Simulation summary

[PET-OMat-S (machine-learned potential)] Ta4Al in #69: average volume per atom = 18 Å³ per atom
[DFT (PBEsol)] Ta3MoCo2Cu2 in #99: average volume per atom = 14 Å³ per atom
[DFT (r2SCAN)] Zr3GeP in Cmcm: average volume per atom = 20 Å³ per atom
[DFT (PBEsol)] PtNi2Cd4 in R-3m: average volume per atom = 19 Å³ per atom
[r²SCAN+D4] TeAs2 in #164, at p = 1.5 GPa: average volume per atom = 24 Å³ per atom
[DFT (PBEsol)] Ca2NbN3 in #15, -3% (010) biaxial strain: average volume per atom = 15 Å³ per atom
[PET-MAD-S 1.6 (machine-learned potential)] V5In in #65: average volume per atom = 15 Å³ per atom
[optB88-vdW] elemental selenium in #67, at p = 6 GPa: average volume per atom = 22 Å³ per atom [observed: Se (P21/c) at ambient pressure: volume = 30.28 Å³/atom (diffraction)]